DFT results

When As-site P in CaMn2As2 (P-3m1) (on 1 of 12 sublattice sites) is calculated with r2SCAN+rVV10, the total magnetization of the cell is 0.000 μB and the maximum local spin moment is 4.152 μB.

When the neutral W vacancy (site 1 of 2) in TiNbW4N6 (Pmm2) (48-atom supercell, elemental reference states) is calculated with vdW-DF3-opt1 (remark: doubtful: it includes the strain energy of another functional's geometry), the defect formation energy is -1.3 eV.

When Sn substituting for Ga in chalcopyrite AgGaSe2 (I-42d) (1 in 8) is calculated with DFT (PBEsol), the substitution energy E_sub is 1.2 eV.

We ran HSE06+D3 on ZrSe2Br2 (P-1) and found that its computed minimum vertical band gap is 2.186 eV.

We ran hybrid DFT (HSE06) on Sb-site Ga in Pd2InSb (P-6m2) (on 1 of 8 sublattice sites) (remark: doubtful) and found that its substitution energy E_sub is 0.0 eV.

We ran DFT (r2SCAN) on N-site P in ScZrN (P3m1) (on 1 of 9 sublattice sites) and found that its unit-cell parameter a is 3.298 Å, its lattice parameter c is 5.372 Å, its avg. dopant–NN distance (6 neighbors) is 2.469 Å and its change in cell volume per atom is 3.512 %.

We ran vdW-DF2 on dinickel boride (Ni2B) (Fm-3m) and found that its computed E_g is 0.0 eV. As measured, Ni2B (I4/mcm) has a band gap of 0 eV (metallic, no gap).

We ran DFT (r2SCAN) on HfTaNb (P3m1) and found that its volume per atom is 19 Å3/atom.

We ran SevenNet-l3i5 (machine-learned potential) on the neutral In vacancy in La3Pt2NiIn3 (P31m) (27-atom supercell, elemental reference states) and found that its defect formation energy is 1.4 eV.

We ran DFT (r2SCAN) on MgMn2P2O8F2 (P1) and found that its maximum local spin moment is 3.455 μB.

We ran DFT (PBEsol) on Sc-site Ti (12-fold site) in Sc6ZnTe2 (P-62m) (on 1 of 18 sublattice sites) and found that its density of electronic states g(E) within roughly 0.4 eV on either side of the Fermi level is 1.121 states/eV per atom.

We ran SG4 on a (001)-oriented surface of TiGaAl (I4_1/amd) (slab thickness = 18.0 Å) and found that its density of electronic states g(E) within roughly 0.2 eV on either side of the Fermi level is 0.449 states/eV per atom.

When a (10-10)-oriented surface of WMoC (P-3m1) (slab thickness = 10.5 Å) is calculated with DFT (PBEsol), the surface formation energy is 3.4 J m-2.

We ran DFT (PBEsol) on YMnGe (P4/nmm) and found that its transverse sound velocity v_t of the polycrystalline aggregate is 2.978 km/s and its Debye temperature from elastic wave velocities is 373.8 K.

When Ta4FeZn (P4/mcc) is calculated with HSE12, the density of electronic states g(E) within roughly 0.4 eV on either side of the Fermi level is 0.635 states/eV per atom.

When BaSr4O5 (C2/m) is calculated with DFT (PBEsol), the volume per atom is 18 Å3/atom.

When Ta6Co7 μ phase is calculated with DFT (PBEsol), the density of electronic states g(E) within roughly 0.4 eV on either side of the Fermi level is 1.177 states/eV per atom.

When a neutral S vacancy (2-fold site) in Sb2S2Se (C2/m) (30-atom cell) is calculated with HSE06+D3(BJ), the computed largest eigenvalue gap in the neighborhood of the Fermi level is 0.649 eV and the computed HOMO-LUMO energy gap ΔE_HL is 0.440 eV. When Sb2S2Se (alloy, Pnma) is measured, the band gap is 1.42 eV (film, optical transmission).

When Ti2AlC MAX phase (P6_3/mmc) is calculated with DFT (LDA), the density of electronic states g(E) within roughly 0.4 eV on either side of the Fermi level is 0.412 states/eV per atom.

When InAl4GaSe5S (Cm) is calculated with r2SCAN-L (remark: doubtful), the m_e* is 0.45 m_0.

We ran DFT (LDA) on Mg7CuSi4 (P-1) (near configuration) and found that its density of electronic states g(E) within roughly 0.4 eV on either side of the Fermi level is 0.277 states/eV per atom.

When Sr3V2AsO7 (Cm) (far pair) is calculated with DFT (r2SCAN), the total magnetization of the cell is 2 μB and the maximum local spin moment is 0.399 μB.

We ran hybrid DFT (HSE06) on SnSTe (Imma) and found that its density of electronic states g(E) within roughly 0.4 eV on either side of the Fermi level is 0.180 states/eV per atom.

When a (010)-oriented surface of Ca2AuGa (Amm2) (slab thickness = 8.2 Å) is calculated with r2SCAN+D3(BJ)-ATM+SOC, the density of electronic states g(E) within roughly 0.2 eV on either side of the Fermi level is 0.761 states/eV per atom.